First-principles data

At the DFT-HSE06 level, triclinic SnCd₂Se₃S (space group P1, #1) shows a V/N of 28.5 Å³/atom.
At the DFT-r2SCAN level, LuGa3 (space group I4/mmm) shows a V/N of 18.6 Å³/atom. In the lab, LuGa3 (Pm-3m) shows a volume of 18.11 Å³/atom (diffraction).
According to HSE06+D3, COS (space group R3m) (at 2 GPa) has a V/N of 18.5 Å³/atom.
According to DFT-HSE06, Ti3Si5C8 (space group P3m1) (-2% biaxial strain in the (11-20) plane) has a V/N of 11.0 Å³/atom.
At the PET-OMat-S (machine-learned potential) level, orthorhombic Ga₅NP₄ (space group Imm2, #44) shows a V/N of 18.8 Å³/atom.
According to DFT-r2SCAN, RuCuAl (space group Imma) has a V/N of 12.9 Å³/atom.
According to PET-MAD-S 1.6 (machine-learned potential), MgC2 (space group P42/mnm) (+0.75% biaxial strain in the (110) plane) has a V/N of 13.1 Å³/atom.
At the PET-MAD-S 1.6+D3(BJ) (machine-learned potential) level, monoclinic PS₂ (space group C2, #5) shows a V/N of 23.5 Å³/atom.
At the DFT-PBEsol level, tetragonal HfBa₂O₄ (space group I4/mmm, #139) ((110) in-plane biaxial strain of -1%) shows a V/N of 16.1 Å³/atom.
At the DFT-PBEsol level, BaLuCuCoO5 (space group P4mm) (remark: doubtful) shows a V/N of 11.7 Å³/atom.
According to MACE-MPA-0+D3(BJ) (machine-learned potential), trigonal LaGeTe₃ (space group P-31m, #162) has a V/N of 34.1 Å³/atom.
At the MACE-MPA-0 (machine-learned potential) level, C15 CaPt2 (space group Fd-3m) shows a V/N of 19.0 Å³/atom.
According to PET-MAD-S 1.6 (machine-learned potential), Y6CoBiSb (space group P-6) (+1% biaxial strain in the (10-10) plane) has a V/N of 27.5 Å³/atom.
According to DFT-PBEsol, rhombohedral ScYN₂ (space group R-3m, #166) has a V/N of 12.7 Å³/atom.
According to DFT-HSE06, LiAlO2 (space group P63/mmc) (at 12 GPa) has a V/N of 9.0 Å³/atom. As measured, LiAlO2 (P41212) at ambient pressure has a volume of 10.52 Å³/atom (diffraction).
According to rev-vdW-DF2, GeSb2S4 (space group R-3m) has a V/N of 22.3 Å³/atom.